Crystal	Symmetry	System	lab value	Functional	Atomic volume [A^3/atom]
HgTe (mercury telluride)	P63/mmc, No. 194	-	HgTe (F-43m): volume = 33.85 Å³/atom (diffraction)	WC	33
Ta2CrZn	P4/mmm	-	-	AM05	15
Sc2TiZnN	P4/mmm	-3% uniaxial strain along [001]	-	DFT (LDA)	15
ordered Ag2Te0.5S2.5	I4/m, No. 87	at a pressure of 7.5 GPa	-	DFT (r2SCAN)	18